Computed values

formula & space group & case & functional & remark & result & measured \\
\hline
Cd3Hg2S5 & I-4m2 & - & HSE06 hybrid DFT & - & computed smallest direct gap 1.379 eV & - \\
tetragonal RuIn$_{3}$ & P4$_{2}$/mnm & +2% (110) biaxial strain & DFT (PBEsol) & doubtful: the gap is so narrow that the bands may be crossed or inverted & computed smallest direct gap 0.397 eV & - \\
trigonal ordered In$_{0.5}$Al$_{0.5}$N & P3m1 & under uniaxial strain of -1.5% in the [0001] direction & DFT (PBEsol) & - & computed smallest direct gap 0.728 eV & In0.5Al0.5N (alloy, wurtzite, P63mc): optical gap 2.56 eV (film, sputtered on sapphire, degenerate n-type 10^20-10^21 cm-3, Burstein-Moss shifted) \\
HfZrSnS6 & Cm & -1% biaxial strain in the (001) plane & GLLB-SC & - & computed smallest direct gap 2.321 eV & - \\
rhombohedral CaBi$_{2}$HfO$_{6}$ & R3 & -3.6% (0001) biaxial strain & GW (G₀W₀@r²SCAN) & - & computed smallest direct gap 4.441 eV & - \\
monoclinic NaAlSe$_{2}$S & Cm & - & HSE06 hybrid DFT & - & computed smallest direct gap 1.256 eV & - \\
orthorhombic SrCu$_{2}$O$_{4}$ & Pmna & with the lattice vectors of CaCu$_{2}$O$_{4}$ & HSE06 hybrid DFT & - & computed smallest direct gap 2.503 eV & - \\
trigonal Ga$_{2}$AlBP$_{4}$ & P3m1 & +1.5% (10-10) biaxial strain & DSH & - & computed smallest direct gap 1.386 eV & - \\
BaCdO2 & P3121 & - & DFT-LDA & - & computed smallest direct gap 1.690 eV & - \\
monoclinic K$_{4}$SnGeSe$_{2}$Te$_{2}$ & Pm & - & DFT (PBEsol) & - & computed smallest direct gap 1.276 eV & - \\
monoclinic Mg$_{2}$CdN$_{2}$ & C2/m & with the lattice vectors of Mg$_{2}$ZnN$_{2}$ & DFT (PBEsol) & - & computed smallest direct gap 1.046 eV & - \\
rhombohedral KYS$_{2}$ & R-3m & -1% (11-20) biaxial strain & HSE06 hybrid DFT & - & computed smallest direct gap 4.068 eV; E$_{strained}$ − E$_{unstrained}$ 1.619 meV atom⁻¹; mean in-plane stress σ$_{∥}$ (positive = tensile) -1.014 GPa & - \\
Pb4S2SeTe & R3m & - & DFT (PBEsol) & - & computed smallest direct gap 0.322 eV & - \\
monoclinic BiSb$_{3}$STe$_{5}$ & Pm & under uniaxial strain of +2.4% in the [001] direction & TM & - & computed smallest direct gap 0.366 eV & - \\
orthorhombic Cd$_{2}$ZnSe$_{3}$ & Cmc2$_{1}$ & with the lattice vectors of Cd$_{2}$ZnS$_{3}$ & DD-RSH-CAM & - & computed smallest direct gap 2.770 eV & unstrained Cd2ZnSe3 (alloy, P63mc): band gap 1.99 eV (295 K, photoluminescence) \\
CuAu-ordered silver indium sulfide & - & - & HSE06 hybrid DFT & - & computed smallest direct gap 1.374 eV & AgInS2 (chalcopyrite, I-42d): band gap 1.9 eV (298 K, low-temperature form) \\